- ordered PbHf₀.₇₅Ti₀.₂₅O₃ in Pm: r2SCANh average volume per atom 13.9 Å3/atom
- CdI2-type rhodium ditelluride: optB86b-vdW average volume per atom 24.1 Å3/atom [observed: RhTe2 (Pa-3): volume = 22.27 Å³/atom (diffraction)]
- Ti₂Y₃N₄ in C2/m: r2SCAN average volume per atom 14.1 Å3/atom
- Sn₄Pd₃ in C2/m: PBEsol average volume per atom 20.2 Å3/atom
- SnPtSr in Pnma: r2SCAN average volume per atom 24.4 Å3/atom [observed: volume = 23.97 Å³/atom (diffraction)]
- Ir₂Y₆O in P2₁/c: r2SCAN average volume per atom 23.6 Å3/atom
- HgInPSe in R3m: r2SCAN average volume per atom 27.4 Å3/atom
- Rb₃YB₂O₆ in P3̄m1: r2SCAN+rVV10 average volume per atom 15.7 Å3/atom
- HgBaO₂ in R3̄m: HSE06 average volume per atom 23.9 Å3/atom [observed: HgBaO2 (P6322): volume = 20.59 Å³/atom (diffraction)]
- sodium metagallate in R3̄m: r2SCANh average volume per atom 10.1 Å3/atom [observed: NaGaO2 (Pna21): volume = 13.12 Å³/atom (diffraction)]
- β-tricalcium dinitride: rev-vdW-DF2 average volume per atom 17.9 Å3/atom
- ErLa₃O₆ in R3̄: r2SCAN average volume per atom 17.3 Å3/atom
- HfVB4 in P6/mmm: r2SCAN average volume per atom 8.8 Å3/atom
- InRb₂Ge₄As₇ in Cm: r2SCAN average volume per atom 28.7 Å3/atom
- Al₁₆Ni₃Sc₄ in P4/mmm: r2SCAN average volume per atom 16.3 Å3/atom
- tin tetrahydride in C2/c: optB86b-vdW average volume per atom 15.6 Å3/atom